DFT results

According to hybrid DFT (HSE06), a Cd-for-In substitution (site 1 of 2) in ScInO3 (scandium indium oxide) (#146) (substituted fraction x = 1/8) has a theoretical largest gap near E_F of 3.782 eV, a theoretical energy of the lowest unoccupied state relative to the highest occupied state of 0.000 eV, a total magnetic moment per cell of 1 μ_B and a maximum site-projected spin moment of 0.152 μ_B. According to evGW0@r²SCAN, a Mg-for-Ba substitution in cubic barium zirconate (substituted fraction x = 1/8) has a theoretical largest gap near E_F of 5.056 eV and a theoretical energy of the lowest unoccupied state relative to the highest occupied state of 5.056 eV. In experiments on undoped BaZrO3 (Pm-3m), the band gap is 4.93 eV (powder, diffuse reflectance).